First-principles data

compound & symmetry & case & method & result & experiment \\
\hline
Cs$_{2}$HgF$_{4}$ & I4/mmm & - & r2SCAN+rVV10 & calculated density 5.91 g/cm^3; energy relative to the most stable decomposition products -5 meV/atom; cohesive energy of the solid 3.29 eV atom⁻¹ & - \\
Pd$_{5}$TlSe & P4/mmm & - & r2SCAN+rVV10 & average volume per atom 17 A^3/atom & - \\
tantalum disilicide (TaSi$_{2}$) & I4/mmm & - & r2SCAN & average volume per atom 14 A^3/atom & TaSi2 (P6422): volume 14.47 Å³/atom (diffraction) \\
TlICl & C2/c & - & r2SCAN+rVV10 & E$_{f}$ -0.7 eV atom⁻¹ & - \\
rhombohedral double perovskite Ba$_{2}$BiTaO$_{6}$ & - & element: O & r2SCAN & average O 1s screening shift 1.17 eV & - \\
Ba$_{7}$HfSn$_{6}$O$_{21}$ & P4/mmm & - & HSE06 & average volume per atom 14 A^3/atom & - \\
MgAl & P4/mmm & - & r2SCAN & average volume per atom 19 A^3/atom & - \\
1T-niobium ditelluride & - & - & vdW-DF3-opt2 & E$_{f}$ -0.4 eV atom⁻¹ & - \\
CaGaSn & P63/mmc & - & r2SCAN, for the best-conducting or the mean polarisation & first plasmon energy E$_{p}$ (best-conducting or mean polarisation) 12.65 eV & - \\
lithium hexafluorophosphate (LiPF$_{6}$) & R$\bar{3}$ & - & r2SCAN & average volume per atom 11 A^3/atom & - \\
Zr$_{3}$N$_{2}$ & Immm & - & PBEsol & net magnetization 0.0 μB per atom & - \\
GaOF & Pmn2$_{1}$ & - & HSE06 & calculated smallest valence-to-conduction band separation at the same k-point 3.90 eV & - \\